Calculated properties

SnInCu2Au2 in I4mm | MACE-MPA-0 (machine-learned potential) | average volume per atom: 19 Å^3/atom
FeCrSeTe in P3m1 | PBEsol | average volume per atom: 17 Å^3/atom
ordered Ge0.25Si0.75 in P21/m, external pressure of 3 GPa | Tersoff (force field) | average volume per atom: 20 Å^3/atom
Zn2STe in P-4m2 | PBE | average volume per atom: 25 Å^3/atom
PbZrO3 in P4mm | r²SCAN | average volume per atom: 15 Å^3/atom [lab value: PbZrO3 (Pbam): volume 14.27 Å³/atom (100 K, diffraction)]
Ti2TaHfO8 in Pmmm | r²SCAN | average volume per atom: 11 Å^3/atom
NbHfP2 in P-6m2, -0.75% uniaxial deformation along [1-100] | MACE-MPA-0 (machine-learned potential) | average volume per atom: 17 Å^3/atom
Sn2NaAs2 in R-3m | PBEsol | average volume per atom: 25 Å^3/atom [lab value: volume 25.55 Å³/atom (diffraction)]
Cd2HgZnS4 in P3m1 | r²SCAN | average volume per atom: 24 Å^3/atom
211 MAX phase AlV2C, +2.4% uniaxial deformation along [11-20] | PBEsol | average volume per atom: 12 Å^3/atom
Zr2HfC3 in P-3m1 | PBE | average volume per atom: 13 Å^3/atom
Ta2O5 in I4/mmm | PBE | average volume per atom: 19 Å^3/atom [lab value: Ta2O5 (Pmmm): volume 12.73 Å³/atom (diffraction)]
Ni3CoSi8 in Pm-3m | SevenNet-0 (machine-learned potential) | average volume per atom: 13 Å^3/atom
SnCdP2 in R3m, -1.6% uniaxial deformation along [1-100] | PET-MAD-S 1.6 (machine-learned potential) | average volume per atom: 26 Å^3/atom
simple cubic Sb | r²SCAN | average volume per atom: 29 Å^3/atom [lab value: volume 31.55 Å³/atom (diffraction)]
In5AlP4As2 in Cm, +1% biaxial strain in the (001) plane | PBEsol | average volume per atom: 26 Å^3/atom